First-principles data

tetragonal Al3NiPtCo in #99 was studied in SevenNet-l3i5 (machine-learned potential), where its lowest zone-center optical phonon frequency (negative if imaginary) equals 60.72 cm-1.
HfZrC2 in I41/amd was studied in LDA, where its formation energy per atom equals -0.99 eV/atom.
AgCu2Sb in P-6m2 was studied in LDA (VWN), where its near-Fermi-level density of states (DOS, window half-width ≈ 0.2 eV) equals 0.461 states/eV per atom and its avg. Fermi velocity v_F equals 8.518 10⁵ m/s.
hexagonal diamond Si in #194 was studied in GGA-PBE, where its calculated minimum direct band gap equals 0.991 eV. As measured, Si (phase not stated) has a smallest direct gap of 3.4 eV (4.2 K, at the Γ point).
Within r²SCAN, LiF in Fm-3m (+1% uniaxial strain along [001]) is found to have an average volume per atom of 8.0 Å^3/atom. In experiments on unstrained LiF (Fm-3m), the volume is 8.17 Å³/atom (diffraction).
CaF2-type CoSi2 (at p = 5 GPa) was studied in r²SCAN, where its room-temperature resistivity equals 8.2 μΩ cm. When CoSi2 (fluorite, Fm-3m) at ambient pressure is measured, the resistivity is 15 μΩ cm (298 K, approximate).
InSb (in the unit cell of GaSb) was studied in GGA-PBEsol (remark: without LO-TO splitting), where its highest-frequency Γ mode without LO–TO splitting equals 223 cm-1. In the lab, unstrained InSb (zincblende, F-43m) shows a highest zone-centre phonon of 179.6 cm⁻¹ (300 K, polarized micro-Raman).
Within GGA-PBE, Nb is found to have an average volume per atom of 18.4 Å^3/atom. Measurements on it find a volume of 17.98 Å³/atom (diffraction).